Calculated properties

formula	space group	functional	volume [Å³ per atom]	lab value
Re2Si	Pnma	r²SCAN	13.8	-
triclinic SmBiB2O6	P-1, no. 2	r²SCAN	11.8	-
RbTeO2F	P21/m	r²SCAN	21.7	-
tetragonal Rb6CdBr8F32	P422, no. 89	r²SCAN+rVV10	18.4	-
triclinic GaB2F7	P1, no. 1	r²SCAN+D4	13.6	-
eulytite (bismuth orthosilicate)	-	r²SCAN	14.4	volume = 14.32 Å³/atom (diffraction)
trigonal Nb2C (diniobium carbide)	P-3m1, no. 164	r²SCAN	14.1	-
MoRu2Be	Fm-3m	GGA-PBE	13.2	-
monoclinic NaVO3 (sodium metavanadate)	Cc, no. 9	r²SCAN	11.0	NaVO3 (Pnma): volume = 13.85 Å³/atom (diffraction)
LuPd2Pt	P4/mmm	r²SCAN	16.6	-
rhombohedral KCu4Sb2	R-3m, no. 166	r²SCAN	20.6	-
orthorhombic YNiIn2	Cmcm, no. 63	r²SCAN	20.6	volume = 20.52 Å³/atom (diffraction)